D03 Fe3Al, Pd replacing Al (Pd(Al)), 1 in every 8 substituted by r2SCAN meta-GGA (remark: doubtful) → energy of substitution 0.75 eV
Pb2Sn2SSe3 (No. 99), As replacing Se (As(Se)) (site 2 of 3), 1 in every 12 substituted by HSE06 hybrid DFT → calculated HOMO-LUMO energy gap ΔEHL 0.000 eV
β-MgMoO4, Ti replacing Mg (Ti(Mg)) (site 2 of 2), 1 in every 4 substituted by GGA-PBEsol → calculated largest energy gap near the Fermi level 2.963 eV, calculated HOMO-LUMO energy gap ΔEHL 0.000 eV; vs experiment: undoped MgMoO4 (C2/m): band gap 4.97 eV (single crystal, optical absorption edge)
PbSiO3 (Pm-3m) by vdW-DF3-opt2 → modulus of rigidity (Hill average) 126.3 GPa, Young's modulus (Voigt–Reuss–Hill average) 315.9 GPa, elastic tensor component C11 292.0 GPa, elastic tensor component C12 171.2 GPa, elastic tensor component C44 205.8 GPa, Hill-averaged Poisson ratio 0.251; vs experiment: PbSiO3 (amorphous): Young's modulus 44.08 GPa
Ti5CuNi2 (No. 139) by r²SCAN+rVV10 → cell volume per atom 14.1 Å³/atom
Hf5MoSi4 (P4/m), neutral Hf interstitial, 30-atom cell, from the pure elements by HSE06 hybrid DFT (remark: doubtful: it includes the strain energy of another functional's geometry) → formation energy 4.76 eV
Au5Ag6Ga, (001) film, about 12 Å thick ({110} on the underlying tetragonal axes), with Cd for the outermost Ag by HSE06 hybrid DFT → N(E) within ~0.2 eV of EF 0.254 states/eV per atom
MgLa2O4 (No. 64), (110) face, d_slab = 10.0 Å by v2-sregTM → E_vac − E_VBM 4.79 eV
MgPdAu6 (No. 69), (110) face, d_slab = 11.7 Å by GGA-PBEsol → N(E) within ~0.2 eV of EF 0.347 states/eV per atom
YHfCu10 (Pmmm) by r2SCAN meta-GGA → N(E) within ~0.4 eV of EF 0.567 states/eV per atom
Ba12Sr10CaMg (No. 12) by PET-OMat-S (machine-learned potential) → cell volume per atom 56.9 Å³/atom
InAl4N5 (No. 82) by DFT-LDA (remark: doubtful: it includes the strain energy of another functional's geometry) → formation energy per atom -1.36 eV/atom
BaSi4O9 (No. 188), Nb replacing Si (Nb(Si)) (6-fold site), 1 in every 8 substituted by GGA-PBEsol → net spin magnetisation per cell 1 μB, maximum site-projected spin moment 0.546 μB
KN2O2SF5 (P21/m), P substituting for N (2-fold site), 1 in 8 by DD-RSH-CAM → calculated largest energy gap near the Fermi level 6.168 eV, calculated HOMO-LUMO energy gap ΔEHL 6.168 eV
TaPd (No. 129), Ca replacing Ta (Ca(Ta)), 1 in every 16 substituted by r2SCAN meta-GGA → N(E) within ~0.4 eV of EF 0.458 states/eV per atom
Si (No. 12) by HSE06 hybrid DFT → calculated largest energy gap near the Fermi level 0.828 eV, calculated HOMO-LUMO energy gap ΔEHL 0.828 eV; vs experiment: Si (Fd-3m): band gap 1.1 eV (bulk)